[PBEsol] K2O (space group Pnma): volume = 19.7 Å³ per atom [expt.: K2O (Fm-3m): volume 22.22 Å³/atom (diffraction)]
[MS1] rhombohedral ordered InP0.5As0.5 (space group #160), +2% equibiaxial strain in (0001): volume = 28.1 Å³ per atom